WRu in P4/mmm, No. 123 by RPBE -> lowest ω_opt(Γ) (< 0 if imaginary) 134.6 1/cm
GaNbGe2 in P6_3mc, No. 186 by r2SCAN -> mean atomic volume 19.2 A^3/atom
FeSi-type RuSi in P213 by PBE -> mean atomic volume 13.3 A^3/atom
tantalum pentoxide in Pmm2, No. 25, under biaxial strain of +2% in the (001) plane, other dimensions fixed by PBEsol -> calculated lowest direct bandgap 2.392 eV [observed: unstrained Ta2O5 (Amm2): band gap = 4.0 eV (powder, diffuse reflectance)]
Ba3P6N8O6 in P-3, No. 147, +1.5% shear deformation between [1-100] and [11-20] by HSE06@PBE -> calculated lowest direct bandgap 6.065 eV
In2GaAlO6 in Cm, No. 8, under uniaxial strain of +1.6% in the [010] direction, other dimensions fixed by HSE06@PBE -> calculated E_g 3.05 eV
SrAg2As2 in I4/mmm, No. 139, fixed SrNi2As2 cell by PBE -> mean NN distance 2.601 Å, Ag-site bond length averaged over the 4 nearest neighbours 2.547 Å
open-framework silicon (Si24) by PBE (remark: doubtful: it includes the strain energy of another functional's geometry) -> E − E(Ia-3) -67.82 meV per atom